First-principles data

Crystal; Symmetry; System; Method; Theoretical minimum vertical band gap [eV]; observed
Cd3ZnSe3Te; No. 6; -; GW (G0W0@HSE06); 1.913; -
LiO; P-6m2; at 4 GPa; PBEsol; 2.268; LiO (P63/mmc) at ambient pressure: optical gap 3.0 eV (powder, 295 K, UV/Vis diffuse reflectance)
CdZn3Se3Te; No. 8; -3% [001] uniaxial strain; TASK; 1.808; -
Al3BN4; No. 215; -; HSE06; 4.644; -
In2Al3P2Sb3; No. 160; under 2 GPa; HSE06; 0.535; -
BiGaO2S; No. 99; -; HSE06+D3; 3.531; -
Be4ZnS5; No. 160; -; TM; 3.728; -
K2PoI6; No. 87; -; HSE06; 2.643; -